Calculated properties

tetragonal Ca2AgCuS2F2 (space group P-4m2) | AM05 | formation energy: -2.14 eV/atom
TaFeN4 (space group P21212), on the lattice of FeRuN4 | DFT (r2SCAN) | density of states within about 0.4 eV of the Fermi level: 0.428 states/eV per atom
trigonal ZnBiP (space group P3m1) | DFT (LDA) | density of states within about 0.2 eV of the Fermi level: 0.371 states/eV per atom | mean Fermi velocity: 8.306 10⁵ m/s
monoclinic FeSeO (space group P2_1/c), at 10 GPa | DFT (r2SCAN) | calculated smallest direct gap: 1.251 eV
hexagonal Y2TiAu6 (space group P6/mmm) | DFT-PBEsol | volume: 19.2 Å³/atom
triclinic C48H20Cl4 (space group P-1) | DD-r2SCANH | calculated smallest direct gap: 3.511 eV
LiZnCdGaSe4 (space group I-4) | hybrid DFT (HSE06) | volume: 24.7 Å³/atom
HfZr2CrN4 (space group C2) | PBEsol+DMFT | calculated band gap: 0.00 eV
orthorhombic Cs4Au2PBi (space group Amm2) | hybrid DFT (HSE06) | formation energy: -0.48 eV/atom
FeTi2Si2 (space group P4/mbm), +1% biaxial strain in the (100) plane | DFT-PBEsol | lattice constant c: 3.819 Å | density: 5.019 g/cm³ | mean distance to the nearest neighbour: 2.391 Å | shortest distance from Ti to its first shell of neighbours: 2.513 Å | longest distance from Ti to its first shell of neighbours: 3.169 Å | strain normal to the (100) plane: -0.896 %
Hf2GaN (space group P63/mmc) | PET-OMat-S (machine-learned potential) (remark: without LO-TO splitting) | highest zone-center phonon: 532 cm-1
trigonal TiCrAlC (space group P-3m1) | PET-OMat-S (machine-learned potential) | formation energy: -0.46 eV/atom
orthorhombic PbSiGe2 (space group Pmm2) | DFT (r2SCAN) | longest distance from Si to its first shell of neighbours: 2.648 Å
Ag3ZrSe4 (space group Pc) | DFT-PBEsol | volume: 25.4 Å³/atom
monoclinic In2Ga4TeS3Se2 (space group Cm) | r2SCAN+D3(BJ) | hole mass (harmonic mean over directions): 0.838 m_e
monoclinic ordered FePt2Se0.5S1.5 (space group Cm) | r2SCAN+rVV10 | density of states within about 0.2 eV of the Fermi level: 0.532 states/eV per atom
BaCu2O2 (space group I41/amd) | hybrid DFT (HSE06) | density: 5.910 g/cm³ | mean distance to the nearest neighbour: 1.997 Å | lattice constant a: 5.754 Å | mean distance from the Ba site to its 6 nearest neighbours: 2.794 Å [experiment: a = 5.722, c = 10.064 Å (diffraction)]
trigonal ordered Zn0.875Hg0.125Se0.875Te0.125 (space group P3m1), uniaxial strain ∥ [0001]: -2% | Stillinger-Weber (force field) | energy relative to the unstrained cell: 2.336 meV/atom | uniaxial stress, positive in tension: -1.545 GPa
trigonal Au3Cu2 (space group P-3m1), uniaxial strain ∥ [11-20]: +3.6% | PBEsol+D3(BJ) (remark: doubtful) | energy relative to the unstrained cell: -1.167 meV/atom
monoclinic Rb2PbCl4 (space group C2/m) | hybrid DFT (HSE06) | calculated smallest direct gap: 4.476 eV
orthorhombic ZnNi5 (space group Cmmm), uniaxial strain ∥ [100]: -1.5% | DFT (r2SCAN) | magnetic moment: 0.42 μB/atom
orthorhombic ordered Mg1.5Zn0.5Au (space group Cmmm), uniaxial strain ∥ [010]: -2% | DFT (r2SCAN) (remark: doubtful: the k-mesh, or the interpolation on it, may be too coarse) | density of states within about 0.2 eV of the Fermi level: 0.246 states/eV per atom
tetragonal AuCu2GeTe4 (space group I-42m), (001) plane strained biaxially by +3%, remaining dimensions unchanged | hybrid DFT (HSE06) | density of states within about 0.2 eV of the Fermi level: 0.460 states/eV per atom
Pt10CdIn (space group Cmmm), +1.6% biaxial strain in the (001) plane | PET-MAD-S 1.6 (machine-learned potential) | energy relative to the unstrained cell: 4.082 meV/atom | mean in-plane stress, positive in tension: 2.558 GPa